Computed values

rhombohedral ordered InGa₀.₅Al₀.₅O₃ in R3 by SevenNet-0 (machine-learned potential) => single-crystal elastic constant C44 61.64 GPa, Poisson's ratio from the Hill-averaged bulk and shear moduli 0.328, longitudinal sound speed in the polycrystalline material 6.550 km s⁻¹, shear sound speed (polycrystalline) 3.315 km s⁻¹, Debye temperature from elastic constants 493.5 K
SnAlS2F in P4/mmm by PET-MAD-S 1.6 (machine-learned potential) => single-crystal elastic constant C44 53.23 GPa
rhombohedral Ni₃SeO₆ in R3 by PET-OMat-S (machine-learned potential) (remark: not the ground state) => single-crystal elastic constant C44 74.11 GPa
trigonal Mg₆S₄SeTe in P3m1 by PET-OMat-S (machine-learned potential) => single-crystal elastic constant C44 14.01 GPa
InAl2P2As in P3m1 by GFN1-xTB (tight binding) => single-crystal elastic constant C44 20.66 GPa, Poisson's ratio from the Hill-averaged bulk and shear moduli 0.332, Vickers hardness predicted by an empirical model 3.764 GPa, longitudinal sound speed in the polycrystalline material 5.196 km s⁻¹, shear sound speed (polycrystalline) 2.607 km s⁻¹, Debye temperature from elastic constants 305.8 K
tetragonal NbCrSe₂O₁₀ in P4 by CHGNet 0.3.0 (machine-learned potential) => single-crystal elastic constant C44 23.64 GPa, Poisson's ratio from the Hill-averaged bulk and shear moduli 0.172, longitudinal sound speed in the polycrystalline material 4.081 km s⁻¹, shear sound speed (polycrystalline) 2.570 km s⁻¹, Debye temperature from elastic constants 357.5 K
CoCuPt in P63/mmc by MACE-MPA-0 (machine-learned potential) => single-crystal elastic constant C44 14.87 GPa
tetragonal Cu₂Pb in I4/mmm by EAM (force field) => single-crystal elastic constant C44 26.63 GPa, Poisson's ratio from the Hill-averaged bulk and shear moduli 0.378, longitudinal sound speed in the polycrystalline material 3.321 km s⁻¹, shear sound speed (polycrystalline) 1.472 km s⁻¹, Debye temperature from elastic constants 189.3 K
body-centered cubic Ta by SCAN => single-crystal elastic constant C44 58.11 GPa, Poisson's ratio from the Hill-averaged bulk and shear moduli 0.371, longitudinal sound speed in the polycrystalline material 4.124 km s⁻¹, shear sound speed (polycrystalline) 1.869 km s⁻¹, Debye temperature from elastic constants 241.5 K; vs experimental value: C44 81.8 GPa (single crystal, 298 K), Poisson's ratio 0.35 (annealed), longitudinal speed of sound 4.113 km/s (298 K, quasi-isotropic), transverse speed of sound 2 km/s (293 K), Debye temperature 230 K (bcc, calorimetric)
rhombohedral ordered HgS₀.₆Se₀.₄ in R3m by Stillinger-Weber (force field) => single-crystal elastic constant C44 19.67 GPa, Poisson's ratio from the Hill-averaged bulk and shear moduli 0.341, longitudinal sound speed in the polycrystalline material 3.370 km s⁻¹, shear sound speed (polycrystalline) 1.657 km s⁻¹, Debye temperature from elastic constants 186.4 K
Hg3S2Se in I-4m2 by Stillinger-Weber (force field) => single-crystal elastic constant C44 26.85 GPa, Poisson's ratio from the Hill-averaged bulk and shear moduli 0.341, longitudinal sound speed in the polycrystalline material 3.408 km s⁻¹, shear sound speed (polycrystalline) 1.675 km s⁻¹, Debye temperature from elastic constants 188.8 K
trigonal ordered Mg₀.₂₅Zn₀.₇₅S in P3m1, using the CdZn₃S₄ cell parameters by PET-MAD-S 1.6+D3(BJ) (machine-learned potential) => single-crystal elastic constant C44 23.73 GPa
rhombohedral ordered In₁.₅Ga₀.₅AsBi in R3m by DFT (LDA) => single-crystal elastic constant C44 19.90 GPa
hexagonal MnNiY₂O₆ in P6̄m2 by MACE-MPA-0 (machine-learned potential) => single-crystal elastic constant C44 80.33 GPa
rhombohedral ordered In₀.₂₅Ga₀.₅Al₀.₂₅Sb in R3m by DFT-PBEsol => single-crystal elastic constant C44 23.95 GPa, Poisson's ratio from the Hill-averaged bulk and shear moduli 0.272, Vickers hardness predicted by an empirical model 3.992 GPa, longitudinal sound speed in the polycrystalline material 4.001 km s⁻¹, shear sound speed (polycrystalline) 2.239 km s⁻¹, Debye temperature from elastic constants 238.2 K
Cd4S2SeTe in P3m1 by SevenNet-0+D3(BJ) (machine-learned potential) => single-crystal elastic constant C44 9.49 GPa, Poisson's ratio from the Hill-averaged bulk and shear moduli 0.397, longitudinal sound speed in the polycrystalline material 3.484 km s⁻¹, shear sound speed (polycrystalline) 1.441 km s⁻¹, Debye temperature from elastic constants 159.3 K
tetragonal AlLaBaO₄ in I4mm by SevenNet-l3i5 (machine-learned potential) (remark: doubtful: it relaxed to a cell whose proportions differ from the given one's by over 8%) => single-crystal elastic constant C44 69.24 GPa, Poisson's ratio from the Hill-averaged bulk and shear moduli 0.265, longitudinal sound speed in the polycrystalline material 5.643 km s⁻¹, shear sound speed (polycrystalline) 3.190 km s⁻¹, Debye temperature from elastic constants 435.7 K
trigonal Sn₃N₄ in P31c by PET-OMAD-S (machine-learned potential) => single-crystal elastic constant C44 47.24 GPa, Poisson's ratio from the Hill-averaged bulk and shear moduli 0.336, Vickers hardness predicted by an empirical model 7.061 GPa, longitudinal sound speed in the polycrystalline material 5.720 km s⁻¹, shear sound speed (polycrystalline) 2.844 km s⁻¹, Debye temperature from elastic constants 370.2 K; vs experimental value: Sn3N4 (Fd-3m): Vickers hardness 11 GPa (load 1 N)
tetragonal ZrPbO₂Se in P4/mmm by MACE-MPA-0 (machine-learned potential) => single-crystal elastic constant C44 19.79 GPa, Poisson's ratio from the Hill-averaged bulk and shear moduli 0.305, longitudinal sound speed in the polycrystalline material 4.842 km s⁻¹, shear sound speed (polycrystalline) 2.565 km s⁻¹, Debye temperature from elastic constants 315.7 K
Sr2TiNbO6 in P4/mmm by MACE-MPA-0 (machine-learned potential) => single-crystal elastic constant C44 76.75 GPa
rhombohedral ordered AlP₀.₂₅As₀.₇₅ in R3m by GFN1-xTB (tight binding) => single-crystal elastic constant C44 25.80 GPa
CoCu in P63/mmc by PET-OMat-S (machine-learned potential) => single-crystal elastic constant C44 54.11 GPa, Poisson's ratio from the Hill-averaged bulk and shear moduli 0.324, longitudinal sound speed in the polycrystalline material 5.390 km s⁻¹, shear sound speed (polycrystalline) 2.751 km s⁻¹, Debye temperature from elastic constants 408.7 K
TaP in I41md by DFT-r2SCAN => single-crystal elastic constant C44 119.6 GPa, Poisson's ratio from the Hill-averaged bulk and shear moduli 0.254, longitudinal sound speed in the polycrystalline material 5.829 km s⁻¹, shear sound speed (polycrystalline) 3.347 km s⁻¹, Debye temperature from elastic constants 441.1 K
trigonal ZnHg₂STe₂ in P3m1 by PET-OMat-S (machine-learned potential) => single-crystal elastic constant C44 13.79 GPa, Poisson's ratio from the Hill-averaged bulk and shear moduli 0.369, longitudinal sound speed in the polycrystalline material 2.822 km s⁻¹, shear sound speed (polycrystalline) 1.287 km s⁻¹, Debye temperature from elastic constants 137.2 K
tetragonal AlNiLa₂O₆ in P4/mmm by PET-OMat-S (machine-learned potential) => single-crystal elastic constant C44 107.8 GPa, Poisson's ratio from the Hill-averaged bulk and shear moduli 0.247, longitudinal sound speed in the polycrystalline material 6.821 km s⁻¹, shear sound speed (polycrystalline) 3.952 km s⁻¹, Debye temperature from elastic constants 582.5 K
LiAl3 in I4/mmm by MACE-MPA-0 (machine-learned potential) => single-crystal elastic constant C44 23.61 GPa, Poisson's ratio from the Hill-averaged bulk and shear moduli 0.310, longitudinal sound speed in the polycrystalline material 6.543 km s⁻¹, shear sound speed (polycrystalline) 3.433 km s⁻¹, Debye temperature from elastic constants 451.0 K
trigonal ordered Mg₀.₇₅Hg₀.₂₅Se₀.₂₅S₀.₂₅Te₀.₅ in P3m1 by MACE-MPA-0 (machine-learned potential) => single-crystal elastic constant C44 12.65 GPa
tetragonal TiCoRuSi₆ in I4mm by PET-OMat-S (machine-learned potential) => single-crystal elastic constant C44 108.3 GPa
IrAgRuAl9 in P4mm by MACE-MPA-0 (machine-learned potential) => single-crystal elastic constant C44 19.44 GPa
trigonal ordered Zr₅Al₀.₅Ga₀.₅Sb₃ in P3̄1m by PET-MAD-S 1.6 (machine-learned potential) => single-crystal elastic constant C44 51.60 GPa, Poisson's ratio from the Hill-averaged bulk and shear moduli 0.258, longitudinal sound speed in the polycrystalline material 4.885 km s⁻¹, shear sound speed (polycrystalline) 2.790 km s⁻¹, Debye temperature from elastic constants 332.9 K
tetragonal TaScBa₂O₆ in P4/mmm by SevenNet-l3i5 (machine-learned potential) => single-crystal elastic constant C44 82.81 GPa
tetragonal HfWS₄ in I4̄ by MACE-MPA-0 (machine-learned potential) => single-crystal elastic constant C44 7.86 GPa, Poisson's ratio from the Hill-averaged bulk and shear moduli 0.325, longitudinal sound speed in the polycrystalline material 2.403 km s⁻¹, shear sound speed (polycrystalline) 1.223 km s⁻¹, Debye temperature from elastic constants 137.7 K